With HSE06, we obtain for hexagonal RbVCl3 (P63/mmc) a calculated band gap of 4.37 eV.

With HSE06, we obtain for orthorhombic YBS3 (Pna21) a calculated band gap of 3.29 eV.

With HSE06, we obtain for Ba2La2Cu2ZnSiO10 (Aea2) a calculated band gap of 3.00 eV.

Calculations on SrZn2Sb2 (P-3m1) with r2SCAN+rVV10 yield a calculated band gap of 0.00 eV. In experiments on it, the band gap is 0.27 eV (polycrystal, thermal gap from the Seebeck maximum).

With r2SCAN+rVV10, we obtain for orthorhombic Na2S3 (Cmc21) a calculated band gap of 1.45 eV.

Calculations on orthorhombic Cs2SrMgBi2 (Ibam) with HSE06 yield a calculated band gap of 1.22 eV.

With r2SCAN+U+rVV10, we obtain for trigonal RbNiWCl6 (P3m1) a calculated band gap of 2.30 eV.

Calculations on SrCaO2 (R-3m) with r2SCAN+rVV10 yield a calculated band gap of 3.85 eV.

Calculations on tetragonal RhAcN (P42/mmc) with r²SCAN yield a calculated band gap of 0.00 eV.

With HSE06, we obtain for monoclinic Tl3SbTeSe2 (Cm) a calculated band gap of 1.05 eV.

Calculations on trigonal Li5CuSe3 (P3m1) with r2SCANh yield a calculated band gap of 2.62 eV.

With r2SCAN+rVV10, we obtain for orthorhombic Al(OH)F2·H2O (Cmc21) a calculated band gap of 6.77 eV.

Calculations on CoNi3H (Pm-3m) with r²SCAN yield a calculated band gap of 0.00 eV.

With r2SCAN+U, we obtain for monoclinic GaNbO4 (Cm) a calculated band gap of 2.48 eV.

Calculations on orthorhombic Tm3Pt4Ge4 (Immm) with GGA-PBE (remark: 4f levels left out) yield a calculated band gap of 0.00 eV.

With HSEsol, we obtain for tetragonal TlCu2Te2 (I4/mmm) a calculated band gap of 0.00 eV.

With HSE06, we obtain for cubic KBaBiHfO6 (F-43m) a calculated band gap of 2.98 eV.

Calculations on NiBr2Cl2 (P-3m1) with r2SCAN+rVV10 yield a calculated band gap of 0.00 eV.

With GW (G0W0@r2SCAN), we obtain for hexagonal KBaSb (P63/mmc) (start: r²SCAN) a calculated band gap of 1.17 eV.

Calculations on tetragonal LiOH (P4/nmm) with HSE06 yield a calculated band gap of 5.94 eV.

Calculations on rhombohedral LuAsO3 (R3c) with HSE06 yield a calculated band gap of 3.36 eV.

Calculations on monoclinic BiAlO3 (Cm) with DD-r2SCANH with spin-orbit coupling yield a calculated band gap of 3.45 eV.

Calculations on hexagonal BaSr2Ag3P3 (P-62m) with HSE06 yield a calculated band gap of 0.22 eV.

With DD-r2SCANH with spin-orbit coupling, we obtain for monoclinic LaBiOS2 (P21/m) a calculated band gap of 0.88 eV. Experimentally, LaBiOS2 (tetragonal layered, CeOBiS2 type, P4/nmm) has a band gap of 1.0 eV (powder, diffuse reflectance).